Calculated properties

We ran r²SCAN+rVV10 on In5AgSe8 [No. 216] and found that its computed energy band gap is 0.0 eV. As measured, In5AgSe8 (P-42m) has a band gap of 1.1 eV (polycrystal, UV-vis absorption edge).

When Ta17TiMnLi17O36 [No. 8] is calculated with HSE06, the computed energy band gap is 2.4 eV.

We ran HSE06 on HfBa2Se2S2 [No. 139] and found that its computed energy band gap is 1.4 eV.

When V7Ti16CuO40 [No. 2] is calculated with r²SCAN+U, the computed energy band gap is 0.3 eV.

When Ag2Pt4RuNi2 [No. 164] is calculated with r2SCAN, the computed energy band gap is 0.0 eV.

When BiAl32As31 [No. 215] is calculated with r²SCANh, the computed energy band gap is 2.1 eV.

When W2N3 [Cm] is calculated with r2SCAN, the computed energy band gap is 0.0 eV.

When LaSbSiO6 [No. 149] is calculated with evGW0, the computed energy band gap is 7.2 eV.

We ran HSE06 on SnCaNaKO4 [No. 82] and found that its computed energy band gap is 4.4 eV.

When silver aluminium oxide [No. 194] is calculated with PBEsol, the computed energy band gap is 1.5 eV. In experiments on AgAlO2 (Pna21), the band gap is 2.95 eV (powder).

We ran HSE06 on Al6Be8Mg3Ge2N16 [No. 164] and found that its computed energy band gap is 4.1 eV.

We ran G0W0 with spin-orbit coupling on Zr2VW2ReO16 [P-1] and found that its computed energy band gap is 4.1 eV.

When V2Al3Lu3O12 [No. 230] is calculated with HSE06, the computed energy band gap is 3.2 eV.

When LaBN2 [No. 167] is calculated with HSE06, the computed energy band gap is 3.1 eV.

When Ti2TaO5N [I41md] is calculated with HSE06, the computed energy band gap is 2.8 eV.

When calcium lanthanum sulphide [No. 122] is calculated with HSE06, the computed energy band gap is 3.1 eV. Experiment gives CaLa2S4 (Th3P4 type, I-43d) a band gap of 2.7 eV (powder).